First-principles data

SiGeS2Se2 [P21] was studied in DFT-LDA, where its CBM effective mass equals 1.16 mₑ.
A (001)-oriented surface of CoAsTe [P2_13] (14.8 Å film) was studied in SCAN+rVV10 (remark: doubtful: it includes the strain energy of another functional's geometry), where its surface energy σ equals 1.11 J/m2.
Neutral C in an interstitial position in Ca3Pt2Ge3 [P2_1/m] (32-atom cell) was studied in r2SCAN meta-GGA, where its maximum atomic displacement in the host lattice equals 0.277 angstrom.
A (001)-oriented surface of Rh3In [Pmmn] (9.5 Å film) was studied in HSE06 hybrid DFT, where its calculated E_gap equals 0.00 eV.
Nb3TiC2Sn2 [P3m1] was studied in r²SCAN+SOC, where its mean density of states in a window of roughly ±0.4 eV centred on EF equals 0.505 states/eV per atom.
A (100)-oriented surface of ordered AlP0.4As0.6 [C2] (17.7 Å film) was studied in vdW-DF-cx (remark: doubtful: it includes the strain energy of another functional's geometry), where its surface energy σ equals 1.66 J/m2.
A S dopant on an O site (next to 2 La and 2 Sr) in SrLa2O4 [Cmcm] (1 in 16) was studied in r2SCAN meta-GGA, where its unit-cell parameter a equals 3.567 angstrom, its lattice parameter b equals 11.99 angstrom, its c equals 11.88 angstrom, its average distance from the dopant site to its 4 nearest neighbors equals 2.814 angstrom and its relative variation of the volume per atom equals 4.390 %.
Within r²SCAN+SOC, a (11-20)-oriented surface of HfNb2WN4 [P-6m2] (4.5 Å film) (remark: doubtful: it includes the strain energy of another functional's geometry) is found to have a surface energy σ of 2.23 J/m2.
Within rev-vdW-DF2, a neutral Zr vacancy in ZrSHCl [R3m] (28-atom cell, from the pure elements) is found to have a ΔEf of 6.14 eV.
A (100)-oriented surface of SrAgIn2Sn [I4mm] (9.2 Å film) was studied in HSE06 hybrid DFT, where its work function Φ equals 3.76 eV.
A (001)-oriented surface of Ti3MoC3 [Cmcm] (8.6 Å film) was studied in BEEF-vdW, where its calculated E_gap equals 0.00 eV.
Within BLYP, a Hf dopant on a Sc site in Heusler ScCu2Ga (1 in 8) (remark: doubtful: it includes the strain energy of another functional's geometry) is found to have a substitutional energy of 0.47 eV.
Within HSE06 hybrid DFT, a Sr dopant on a Ca site (next to 10 Ag and 8 Zn) in Ca2Ag5Zn5 [Pmmm] (1 in 4) is found to have a mean density of states in a window of roughly ±0.4 eV centred on EF of 0.372 states/eV per atom.
Within PET-OMat-S (machine-learned potential), an Al dopant on a Sn site in CrRu2Sn [R-3m] (1 in 8) is found to have a substitutional energy of -1.04 eV.
Sr3STeSe [P2/m] was studied in PBEsol+D3(BJ) (remark: doubtful), where its CBM effective mass equals 0.35 mₑ.
A neutral Zn monovacancy (site 3 of 3) in Y6Zn5Al [Cmmm] (36-atom cell, from the pure elements) was studied in GGA-PBEsol, where its ΔEf equals 1.32 eV.
Within GGA-PBEsol, a Ge dopant on a Cr site in CrIr3 [Pm-3m] (1 in 8) is found to have a substitutional energy of 0.71 eV.
Pd substituting for Ni in Ni3C [P6322] (1 in 18) was studied in r2SCAN meta-GGA, where its unit-cell parameter a equals 4.567 angstrom, its c equals 4.317 angstrom, its average distance from the dopant site to its 2 nearest neighbors equals 2.043 angstrom and its relative variation of the volume per atom equals 2.170 %.
Within HSE06 hybrid DFT, CoPt3Cu3Ni [C2] (remark: doubtful: it includes the strain energy of another functional's geometry) is found to have a CoPt3Ni4–CoPt3Cu4 mixing energy (Imm2 endmembers as reference) of 6.621 meV per atom.
A neutral S monovacancy (site 2 of 2) in CsScS2 [R3m] (28-atom cell, from the pure elements) was studied in HSE06 hybrid DFT (remark: doubtful: it includes the strain energy of another functional's geometry), where its ΔEf equals 4.77 eV.
Within HSE06 hybrid DFT, wollastonite-type calcium metagermanate is found to have a unit-cell parameter a of 7.319 angstrom, a lattice parameter b of 7.559 angstrom and a c of 8.166 angstrom. Experimentally, it has a = 7.269, b = 7.526, c = 8.094 Å (single crystal, single-crystal X-ray diffraction, on the paper's own axes).
Ti5CN4 [I4/mmm] was studied in GGA-PBEsol, where its mean density of states in a window of roughly ±0.2 eV centred on EF equals 0.371 states/eV per atom, its Voigt–Reuss–Hill shear modulus equals 207.7 GPa, its E_Hill equals 504.7 GPa, its stiffness matrix element C11 equals 557.7 GPa, its stiffness matrix element C12 equals 198.7 GPa and its stiffness matrix element C13 equals 128.5 GPa. Experiment gives Ti5CN4 (alloy, Fm-3m) a Young's modulus of 451 GPa (298 K, sound velocity).
Within r2SCAN meta-GGA, a thin (110)-oriented layer of Zr2PdAl (about 11 Å thick, with Ga for the outermost Al) is found to have a work function Φ of 3.86 eV.
Within GGA-PBEsol, YB6 (yttrium hexaboride) [Pm-3m] is found to have a mean density of states in a window of roughly ±0.4 eV centred on EF of 0.119 states/eV per atom.
Within BEEF-vdW, a (110)-oriented surface of SrAuAs [I4_1md] (12.4 Å film) (remark: doubtful: it includes the strain energy of another functional's geometry) is found to have a surface energy σ of 0.54 J/m2.
Ca2LaInSe3S [Pm] was studied in GGA-PBEsol, where its volume per atom equals 26.6 Å³ per atom.
Within B3PW91, ordered InP0.375As0.625 [R3m] is found to have a calculated largest eigenvalue gap in the neighborhood of the Fermi level of 0.927 eV and a calculated HOMO-LUMO gap of 0.927 eV.
Within HSE06 hybrid DFT, Sr3SSe2 [Immm] is found to have a volume per atom of 29.7 Å³ per atom.
Within GAM, the (110) surface of CaIrO3 [Cmcm] (12.1 Å film) (remark: doubtful) is found to have a net magnetic moment μ of 0.08 Bohr magnetons per atom.
Nb3Si2 [P4/mbm] was studied in r2SCAN meta-GGA, where its unit-cell parameter a equals 6.730 angstrom and its c equals 3.506 angstrom.
Within HSE06 hybrid DFT, HfTaNbWC4 [Cm] is found to have a mean density of states in a window of roughly ±0.4 eV centred on EF of 0.252 states/eV per atom and a HfNb2WC4–HfTa2WC4 mixing energy (Cm endmembers as reference) of -1.571 meV per atom.
Within HSE06 hybrid DFT, La3GaO [R-3m] is found to have a mean density of states in a window of roughly ±0.4 eV centred on EF of 0.507 states/eV per atom.